DFT results

| crystal | space group | case | functional | remark | result | experimental value |
|---|---|---|---|---|---|---|
| Co$_2$CuTa | P3m1, #156 | - | MACE-MPA-0 (machine-learned potential) | - | Hill shear modulus 42.61 GPa; Hill Young's modulus E$_H$ 116.2 GPa; elastic modulus C$_{11}$ 227.6 GPa; elastic modulus C$_{12}$ 160.2 GPa; elastic modulus C$_{13}$ 68.86 GPa; elastic modulus C$_{33}$ 239.5 GPa | - |
| ordered Hf$_{0.75}$Zr$_{0.25}$Se$_2$ | C2/m, #12 | - | PBE | - | reciprocal of the direction-averaged inverse hole effective mass 0.513 m0 | - |
| PtSe$_4$V | P$\bar{3}$m1, #164 | - | optB88-vdW | - | near-Fermi-level density of states (DOS, window half-width ≈ 0.2 eV) 0.453 states/eV per atom; electron spin polarization in an energy window around E$_F$ 78.12 %; largest atomic spin magnetic moment 1.437 μB | - |
| anti-Ruddlesden-Popper Sr4P2O | I4/mmm | - | SevenNet-l3i5 (machine-learned potential) | without LO-TO splitting | top zone-centre optical mode 355 cm⁻¹ | - |
| IrPtSi2 | Pmn21 | +1% uniaxial strain along [100] | r²SCAN+SOC | - | near-Fermi-level density of states (DOS, window half-width ≈ 0.2 eV) 0.125 states/eV per atom | - |
| O$_5$Se$_2$Y$_2$Zr$_2$ | I4/mmm, #139 | at 4 GPa | HSE06 | - | theoretical E$_g$ 2.54 eV | - |
| AgCu$_2$Ni$_3$Sn$_2$ | Cmmm, #65 | -0.8% biaxial strain in the (100) plane | PET-OMat-S (machine-learned potential) | - | total energy per atom referenced to zero strain 0.834 meV per atom; direction-averaged in-plane stress σ$_{ip}$ (positive for tension) -1.183 GPa | - |
| NaCl-type lanthanum monosulfide | - | - | PBE | - | E$_{form}$ -2.16 eV/atom | formation enthalpy = -109 kcal/mol (298 K) |
| CuS$_4$V$_2$ | Fd$\bar{3}$m, #227 | - | LDA | - | magnetic moment per atom 0.39 μB/atom | - |
| GeSe$_3$Sn$_2$ | P$\bar{3}$m1, #164 | -0.75% biaxial strain in the (0001) plane | rev-vdW-DF2 | - | total energy per atom referenced to zero strain 0.787 meV per atom; direction-averaged in-plane stress σ$_{ip}$ (positive for tension) -0.624 GPa | - |
| Na6NAs | P-6m2 | - | PET-OMat-S (machine-learned potential) | - | E$_{form}$ -0.01 eV/atom | - |
| Mo2Se3Te | - | sheet | PBEsol | doubtful | IP 4.98 eV | - |
| BiBr$_6$Sb | - | sheet | HSE06@PBE | - | theoretical E$_g$ 3.32 eV | - |
| indium nitride | F$\bar{4}$3m, #216 | - | PBEsol | - | D$_{calc}$ 6.936 g/cm³; mean nearest-neighbor separation 2.156 Å; lattice constant a 4.978 Å; shortest distance between indium and a neighbouring atom 2.156 Å | density = 6.97 g/cm³ (cubic, X-ray), a = 4.98 Å (cubic, 300 K) |
| FHHg | F$\bar{4}$3m, #216 | - | PBE | - | reciprocal of the direction-averaged inverse hole effective mass 0.808 m0 | - |
| B2 RuTa | - | - | revPBE | - | average volume per atom 16.2 A^3/atom | volume = 16.19 Å³/atom (diffraction) |